Calculated properties

Hf₂PtS₆ [P3̄m1] (uniaxial strain ε = -2% along [112̄0]) was studied in HSE06+D3, where its lowest ω_opt(Γ) (< 0 if imaginary) equals 16.26 cm⁻¹. CsMgAs [C2/m] was studied in r2SCAN meta-GGA, where its lowest ω_opt(Γ) (< 0 if imaginary) equals 43.44 cm⁻¹. ordered Mg₀.₅Cd₀.₂₅Zn₀.₂₅O [R3m] was studied in MACE-MPA-0 (machine-learned potential), where its volume per atom equals 10.7 Å^3/atom. Ta2PtAl3 [P63/mmc] was studied in HSEsol+SOC, where its electronic density of states near the Fermi level (within about 0.4 eV) equals 0.298 states/eV per atom. Ga₃P₂Sb [Cm] was studied in AM05 (remark: doubtful: it includes the strain energy of another functional's geometry), where its formation energy from the elements equals -0.25 eV/atom. LiScS₂ [I4₁/amd] was studied in DFT (PBEsol), where its lowest ω_opt(Γ) (< 0 if imaginary) equals 126.7 cm⁻¹, its mean κ_lat (T = 300 K) equals 6.069 W/mK, its κ_L (⊥ c, 300 K) equals 7.046 W/mK, its lattice contribution to the c-axis thermal conductivity at 300 K equals 4.117 W/mK and its lattice thermal conductivity (κ_xx + κ_yy + κ_zz)/3 at 300 K with one isotope per element equals 6.087 W/mK. KGeP [P3m1] was studied in PET-MAD-S 1.6+D3(BJ) (machine-learned potential), where its elastic stiffness constant C44 equals 28.88 GPa, its Poisson's ratio (Hill) equals 0.221, its polycrystalline longitudinal sound velocity equals 5.005 km s⁻¹, its polycrystalline transverse sound velocity equals 2.994 km s⁻¹ and its elastic-constant Debye temperature T_D equals 339.3 K. NbNi₆Al [P6̄m2] was studied in r2SCAN meta-GGA (remark: doubtful), where its ρ(300 K) equals 43.6 μΩ·cm. Within DFT-LDA, CaHgF4 [P4/nmm] (2 + 2 superlattice) is found to have a formation energy from the elements of -2.91 eV/atom. Within r2SCAN+rVV10, Tl3SCl [C2/m] is found to have a cell length a of 12.26 Å, a b lattice parameter of 4.058 Å, a length of lattice vector c of 12.13 Å, a calculated density of 7.577 g/cm³, an average distance from each atom to its closest neighbor of 2.959 Å and an angle β between the conventional lattice vectors a and c of 98.42 degrees. Within PET-OMAD-S (machine-learned potential), Ag₃AsO₄ (silver orthoarsenate) [P4̄3n] (+2% biaxial strain parallel to (001)) is found to have an E_strained − E_unstrained of 2.732 meV per atom and a half-trace of the in-plane stress tensor (compression negative) of 1.527 GPa. Zr3C2P [P63/mmc] was studied in DFT (PBEsol), where its ρ(300 K) equals 25.4 μΩ·cm. spinel cadmium indium oxide (+2.4% biaxial strain parallel to (111)) was studied in SOGGA11, where its volume per atom equals 15.1 Å^3/atom. Measurements on unstrained CdIn2O4 (Fd-3m) find a volume of 13.75 Å³/atom (diffraction). ordered MgS₀.₂₅Se₀.₅Te₀.₂₅ [R3m] was studied in PET-OMat-S (machine-learned potential), where its G_VRH equals 14.43 GPa, its modulus of elasticity (Hill average) equals 38.92 GPa, its elastic stiffness constant C11 equals 65.96 GPa, its elastic stiffness constant C12 equals 31.93 GPa, its elastic stiffness constant C13 equals 29.42 GPa and its elastic stiffness constant C33 equals 72.61 GPa. Within HISS+SOC, Mg₂PbZnSe₄ [I4̄2m] (constrained to the Mg₂HgZnSe₄ lattice) is found to have a theoretical minimum vertical band gap of 2.424 eV. Within MACE-MPA-0 (machine-learned potential), Ti6BP2 [P-62m] is found to have a formation energy from the elements of -0.92 eV/atom. Within DFT-LDA, BaPdBiO₆ [P312] is found to have a lowest ω_opt(Γ) (< 0 if imaginary) of 75.70 cm⁻¹. Within DFT-LDA, LaGa₂Al₄ [Cmmm] is found to have a formation energy from the elements of -0.30 eV/atom. ordered In₀.₈Al₀.₂Sb [I4̄m2] was studied in DFT (PBEsol), where its theoretical bandgap equals 0.00 eV. Within HSE06 hybrid DFT, Ga₄Al₂BP₇ [R3m] is found to have an electron effective mass m* of 0.24 m₀. Au₁₀CoNi [I4/mmm] was studied in r2SCAN meta-GGA (remark: not the ground state), where its total magnetic moment per atom equals 0.22 Bohr magnetons per atom. KInH₂ [Cmcm] was studied in r2SCAN meta-GGA (remark: doubtful: two programs disagree under PBEsol), where its volume per atom equals 21.7 Å^3/atom. MgNb₂Ir₃ [P4/mmm] was studied in DFT (PBEsol), where its electronic density of states near the Fermi level (within about 0.2 eV) equals 0.792 states/eV per atom, its G_VRH equals 91.13 GPa, its modulus of elasticity (Hill average) equals 238.5 GPa, its elastic stiffness constant C11 equals 315.8 GPa, its elastic stiffness constant C12 equals 154.8 GPa and its elastic stiffness constant C13 equals 162.4 GPa. SrCdSSe [R3m] was studied in DFT (PBEsol), where its volume per atom equals 24.3 Å^3/atom.